Calculated properties

At the DFT-r2SCAN level, Cu2NiSi in I-4m2 shows a bulk modulus K of 191 GPa. According to r²SCAN+rVV10, Nb3Mo3TlIn2B6 in Pmmn (no spin) has an E_form of -0.53 eV per atom. At the DFT-r2SCAN level, the (010) surface of ε-Cu3Sn in Cmcm shows a DFT-r2SCAN adsorption energy of atomic hydrogen of -0.38 eV, a ΔE_CO* (r2SCAN) of -0.81 eV and a ΔE(H*) − ΔE(CO*) computed with r2SCAN of 0.43 eV. According to DFT-r2SCAN, Y15AgTi15MoO56 in R-3m has a calculated band gap of 1.38 eV. According to DFT-r2SCAN, Nb4CrSi3 in I4/mcm has a mass per unit volume of 6.89 g/cm^3, an energy relative to the most stable decomposition products of 2 meV per atom, a cohesive energy per atom of 6.04 eV per atom and a Fermi-level density of states of 0.40 per eV per atom. According to evGW0 from r²SCAN, KIn3As2Se2 in I-4m2 has a lowest direct quasiparticle bandgap at the evGW₀ level of 1.36 eV. At the a fit to the RPA's screening (on r²SCAN's bands) level, RbCdAs in P4/nmm shows a screening parameter of 1.14 Å⁻¹. According to an estimate of Ce³⁺'s light (r²SCAN+U ΔSCF and a learned potential's force constants), brownmillerite-type Ca2Al2O5 has a Ce(III) luminescence Stokes shift (est.) of 1.07 eV and an estimated PL linewidth of each Ce(III) doublet component at T = 300 K of 417 meV.